Q: What does PET-OMat-S (machine-learned potential) give for CdCaPCl [Pmm2, No. 25]?
A: The V/N is 24.3 A^3/atom.

Task: estimate the DFT-PBEsol result for epsilon-hafnium(II) hydride.
Answer: elastic-constant Debye temperature T_D 283.8 K

Q: What does DFT-PBE give for M'-type yttrium orthotantalate (ε_biax = +1% in the (100) plane)?
A: The calculated electronic band gap is 4.05 eV.
In the lab, YTaO4 (P2/c) shows an optical gap of 5.1 eV (at an unstated temperature, from absorption and luminescence, on a powder).

Q: What does LAK give for TiHfPbCaO₆ [Pm, No. 6] (under 3 GPa) (remark: doubtful: the cells may differ in a second way, such as a distortion that only some of them made, so their differences needn't come from the stated change)?
A: The V/N is 13.0 A^3/atom.

Q: What does vdW-DF2 give for VHfN₂ [Ama2, No. 40]?
A: The net spin moment is 0.10 Bohr magnetons per atom.

Task: estimate the DFT (LDA) result for LuInN2 [P3m1].
Answer: minimum optical phonon frequency ω_min at the Γ point (imaginary modes negative) 92.63 cm⁻¹

Q: What does DFT-PBEsol give for CoCu3 [Cmmm]?
A: The heat of formation is 0.12 eV/atom.

Task: estimate the WC result for Ti2Ni2GeSi [P21/m] (-0.5% biaxial strain in the (010) plane).
Answer: calculated electronic band gap 0.00 eV

Q: What does DFT-r2SCAN give for InY₂N₃ [P-3m1, No. 164] (in the Sc₂InN₃ lattice)?
A: The elastic stiffness constant C33 is 498.1 GPa, the elastic stiffness constant C44 is 172.2 GPa, the isotropic Poisson ratio (VRH) is 0.295, the isotropic aggregate V_P is 8.362 km s⁻¹, the transverse sound velocity v_t of the polycrystalline aggregate is 4.505 km s⁻¹ and the elastic-constant Debye temperature T_D is 657.8 K.

Q: What does GFN1-xTB (tight binding) give for PbSi5C6 [P3m1] (-2.4% biaxial strain in the (0001) plane)?
A: The strain energy per atom is 20.28 meV per atom and the average in-plane stress (tensile positive) is -11.57 GPa.

Task: estimate the PBE+D3 result for GaInS₂ [P-6m2, No. 187].
Answer: harmonic average of the effective mass of holes over crystal directions 0.337 m0, Voigt–Reuss–Hill shear modulus 20.33 GPa, Young's modulus E in the Hill approximation 51.18 GPa, elastic stiffness constant C11 89.01 GPa and elastic stiffness constant C12 27.03 GPa

Q: What does PET-OMAD-S (machine-learned potential) give for orthorhombic PtSi [Pnma] (+1.5% biaxial strain in the (001) plane)?
A: The strain energy per atom is 5.581 meV per atom and the average in-plane stress (tensile positive) is 3.904 GPa.